DFT results

1. Ba3(AsO4)2 (R-3m): DFT (r2SCAN) V/N 15.8 Å^3/atom; vs expt.: volume = 15.63 Å³/atom (diffraction)